First-principles data

Compound, Symmetry, Case, Method, Remark, Result, observed
CuSnO2, P4mm, -, vdW-DF-cx, doubtful: it relaxed to a cell whose proportions differ from the given one's by over 8%, electronic density of states near the Fermi level (within about 0.2 eV) 0.464 states/eV per atom; mean magnitude of the group velocity on the Fermi surface 3.278 10⁵ m/s, -
Zr3VC4, Pm-3m, +1% biaxial strain in the (110) plane, WC, -, electronic density of states near the Fermi level (within about 0.2 eV) 0.359 states/eV per atom, -
B1-MoN, No. 225, -, PBE, -, electronic density of states near the Fermi level (within about 0.2 eV) 0.854 states/eV per atom; mean magnitude of the group velocity on the Fermi surface 5.949 10⁵ m/s; E − E(P63/mmc) 376.9 meV/atom, -
tetragonal Fe3MnPtNi, No. 99, "(001) biaxial strain, ε∥ = -2.25%, ε⊥ = 0", PBEsol, doubtful, electronic density of states near the Fermi level (within about 0.2 eV) 0.890 states/eV per atom; electron spin polarization in an energy window around EF 3.92 %; maximum local spin moment 2.536 μ_B; strain energy 20.01 meV/atom; avg. in-plane stress (+ = tension) -12.80 GPa, -
tetragonal PbCdTe2, No. 123, -, LAK, doubtful, electronic density of states near the Fermi level (within about 0.2 eV) 0.170 states/eV per atom, -
trigonal Ti2NbS2Se4, No. 156, in the Ti2VS2Se4 lattice, rev-vdW-DF2, -, electronic density of states near the Fermi level (within about 0.2 eV) 0.424 states/eV per atom, -
tetragonal Pt2CuAl, No. 123, -, PBE, -, electronic density of states near the Fermi level (within about 0.2 eV) 0.188 states/eV per atom; mean magnitude of the group velocity on the Fermi surface 6.018 10⁵ m/s, -
CsCl-type RhFe, -, -, SCAN, -, electronic density of states near the Fermi level (within about 0.2 eV) 0.775 states/eV per atom; mean magnitude of the group velocity on the Fermi surface 3.232 10⁵ m/s; electron spin polarization in an energy window around EF -81.36 %; maximum local spin moment 3.370 μ_B, "ordered moment = 3.3 μB (for Fe, neutron diffraction)"
cubic MgVO3, No. 221, -, PBEsol, -, electronic density of states near the Fermi level (within about 0.2 eV) 0.305 states/eV per atom, -
L10 PdFe, -, -, PBEsol, -, electronic density of states near the Fermi level (within about 0.2 eV) 0.631 states/eV per atom; mean magnitude of the group velocity on the Fermi surface 4.886 10⁵ m/s; electron spin polarization in an energy window around EF -58.19 %; arithmetic mean of the Voigt and Reuss shear moduli 89.60 GPa; Young's modulus (Voigt–Reuss–Hill average) 233.4 GPa; elastic stiffness c11 364.9 GPa, -
ZrTi2VC4, Pmmm, "-3.6% biaxial strain in the (001) plane, other dimensions held", PBEsol, -, electronic density of states near the Fermi level (within about 0.2 eV) 0.294 states/eV per atom, -
rock-salt ZrN, Fm-3m, -, LDA, -, electronic density of states near the Fermi level (within about 0.2 eV) 0.314 states/eV per atom; mean magnitude of the group velocity on the Fermi surface 10.65 10⁵ m/s; arithmetic mean of the Voigt and Reuss shear moduli 169.5 GPa; Young's modulus (Voigt–Reuss–Hill average) 424.6 GPa; elastic stiffness c11 626.1 GPa; elastic stiffness c12 115.7 GPa, "shear modulus = 160 GPa, Young's modulus = 510 GPa (fcc), C11 = 471 GPa (295 K, neutron scattering), C12 = 88 GPa (rock salt)"
rhombohedral AgCu2Sn, No. 160, P = 8 GPa, PBEsol+D3(BJ), -, electronic density of states near the Fermi level (within about 0.2 eV) 0.212 states/eV per atom, -
Ga-II, No. 220, -, PBE, -, electronic density of states near the Fermi level (within about 0.2 eV) 0.426 states/eV per atom, -
Ni3Cu3Sn2, R3m, at 3 GPa, r2SCAN+rVV10, -, electronic density of states near the Fermi level (within about 0.2 eV) 0.426 states/eV per atom, -
tetragonal CsS2, No. 139, -, r2SCAN, -, electronic density of states near the Fermi level (within about 0.2 eV) 1.474 states/eV per atom; mean magnitude of the group velocity on the Fermi surface 1.908 10⁵ m/s, -